formula; space group; system; observed; method; remark; maximum zone-center phonon frequency (no LO-TO splitting) [cm⁻¹]
orthorhombic Mo2Pd5Ir; Amm2; under +1.12% shear between [100] and [001]; -; r2SCAN; without LO-TO splitting; 231
tetragonal Y3PdAg2; P4/mmm; P = 0.5 GPa; -; HSE06; without LO-TO splitting; 157
Al2NP; Cm; -; -; PET-OMAD-S (machine-learned potential); without LO-TO splitting; 634
rhombohedral Hf2ZrCN; R3m; -; -; PBEsol; without LO-TO splitting; 583
B1 zinc monoselenide; -; (001) plane strained biaxially by +3%; unstrained ZnSe (zinc blende, F-43m): highest zone-centre phonon 205 cm⁻¹ (powder, 300 K, Raman scattering); r2SCAN; without LO-TO splitting; 121
In2Ga2SSe3; Pm; -1% biaxial strain in the (001) plane; -; HSE06+D3(BJ); without LO-TO splitting; 320
tetragonal Rb2TaSCl5; I4mm; -; -; PBEsol; without LO-TO splitting; 463
trigonal Fe2CoIr6; P-31m; (0001) plane strained biaxially by +4.5%; -; PBEsol; without LO-TO splitting; 282
monoclinic Ga2NSb; Cm; -; -; PET-OMAD-S (machine-learned potential); without LO-TO splitting; 609
trigonal GeSiC; P3m1; P = 3 GPa; -; PBEsol; without LO-TO splitting; 731
Ba2HfTiRh2P4; C222; -; -; r2SCAN; without LO-TO splitting; 361
tetragonal nickel monogermanide; P4/nmm; (110) plane strained biaxially by -1.5%; -; PET-MAD-S 1.6 (machine-learned potential); without LO-TO splitting; 324